First-principles data

Crystal, Space group, Functional, Volume [Å³/atom], measured
BiPd2O4, P-1, r²SCAN, 13, -
In2TeS2, I41md, r²SCAN, 32, -
Sc2HfN3, I4/mmm, r²SCAN, 11, -
CaBiVO5, Pbca, r²SCAN, 15, volume = 14.78 Å³/atom (diffraction)
Zr4Al3Ge, Pmm2, r²SCAN, 20, -
CdNi2TeO6, R3, r²SCAN, 11, -
InNb2S4, Imm2, r2SCAN+rVV10, 22, -
Zr2Co2Zn, P4/mbm, r²SCAN, 16, -
Ir2Ga, Pnma, r²SCAN, 14, -
Sc4C, P-3m1, r2SCAN+rVV10, 21, -
Sr16Ni15RhO48, Cm, r2SCAN+U, 12, -
SrP3, C2/m, HSE, 22, -